Computed values

PBEsol+DMFT run on FeSe (iron selenide) (P6₃/mmc) finished: calculated electronic band gap = 0.00 eV
PBEsol run on TaP (I41md), +1% uniaxial strain along [001] finished: E(ε) − E(0) = 1.133 meV atom⁻¹, uniaxial stress σ (positive in tension) = 2.147 GPa
LDA run on Mn₂Pt₃Au₃ (Pmmm) finished: magnetic moment = 1.14 μ_B/atom
PBEsol run on hcp Ni (P63/mmc) finished: electronic density of states near the Fermi level (within about 0.2 eV) = 1.998 states/eV per atom, average electron speed at the Fermi level = 2.137 10⁵ m/s, spin polarization near the Fermi level = -83.10 %, highest spin moment of any atom = 0.631 μB [experiment: Ni (Fm-3m): ordered moment 0.6 μB (for Ni, reduced to saturation at 0 K)]
SevenNet-0 (machine-learned potential) run on Pt₂Ge₃ (P3̄m1) finished: ΔEf = -0.33 eV atom⁻¹
r²SCAN+rVV10 run on Sr₂MgIn₃ (Cm) finished: electronic density of states near the Fermi level (within about 0.2 eV) = 0.366 states/eV per atom
LDA run on FeMnO₃ (P2₁/m), at 12 GPa finished: electronic density of states near the Fermi level (within about 0.2 eV) = 0.537 states/eV per atom, spin polarization near the Fermi level = -42.03 %, highest spin moment of any atom = 3.608 μB
GLLB-SC run on BeZn3SSe3 (Cm) finished: CBM effective mass = 0.18 m0
PBEsol run on Ir₂Pb (Pnma) finished: volume per atom = 16.9 Å³/atom
HSE06 run on rock-salt potassium bromide, +3% uniaxial strain along [111] finished: calculated minimum direct band gap = 5.479 eV [experiment: unstrained KBr (Fm-3m): optical gap 6.7 eV (lowest absorption peak)]
r2SCAN run on Mg₂ZrNi₄Ge (P4/mmm) finished: electronic density of states near the Fermi level (within about 0.2 eV) = 0.569 states/eV per atom
HSE06 run on Al₇Sb₅As₂ (R3m), +2% biaxial strain in the (0001) plane, other dimensions held finished: calculated electronic band gap = 1.01 eV
PET-OMat-S (machine-learned potential) run on Lu3InC (Pm-3m), +1.6% biaxial strain in the (110) plane, other dimensions held finished: E(ε) − E(0) = 7.339 meV atom⁻¹, average in-plane normal stress (+ tensile, − compressive) = 3.240 GPa
PBEsol run on MnFeAu₄Pd₃ (P1̄), P-1 order with 100% unlike pairs finished: magnetic moment = 0.85 μ_B/atom
HSE06 run on SbAlO₃ (Cm), on the lattice of SbGaO3 finished: calculated minimum direct band gap = 4.316 eV, median optical excitation energy = 8.913 eV
r2SCAN run on GeSnO2I2 (P4mm), on the lattice of GeSnO2Br2 finished: electronic density of states near the Fermi level (within about 0.2 eV) = 0.476 states/eV per atom
HSE06+D3 run on C6H6BIO2 (P-1), at 1.5 GPa finished: calculated electronic band gap = 4.20 eV
HSE06 run on Cs₂Ba₂PAs (P4mm) finished: ΔEf = -0.81 eV atom⁻¹
LDA run on NbMoS₄ (R3m), at 1.5 GPa (remark: doubtful: the average over energy may be far from the value at the Fermi level itself, and can even change the other way) finished: electronic density of states near the Fermi level (within about 0.2 eV) = 0.441 states/eV per atom
MGGAC run on NiRu3Co2 (Amm2), +4.5% biaxial strain in the (100) plane finished: electronic density of states near the Fermi level (within about 0.2 eV) = 0.957 states/eV per atom, spin polarization near the Fermi level = 4.57 %, highest spin moment of any atom = 1.974 μB
HSE06 run on In₂Se (indium(I) selenide) (Pnnm) finished: electronic density of states near the Fermi level (within about 0.4 eV) = 0.250 states/eV per atom
r2SCAN run on Ar (argon) (Im3̄m), at 2 GPa finished: calculated minimum direct band gap = 9.782 eV [experiment: Ar (Fm-3m) at ambient pressure: band gap 14.2 eV (exciton series limit in absorption and reflection)]
LDA run on Ti₃Ru (P4/mmm) finished: electronic density of states near the Fermi level (within about 0.2 eV) = 1.221 states/eV per atom, average electron speed at the Fermi level = 2.955 10⁵ m/s, structural energy difference relative to the Immm form = 46.69 meV atom⁻¹
PBEsol run on SrTaH₇ (P2₁/m), at 6 GPa finished: calculated electronic band gap = 0.57 eV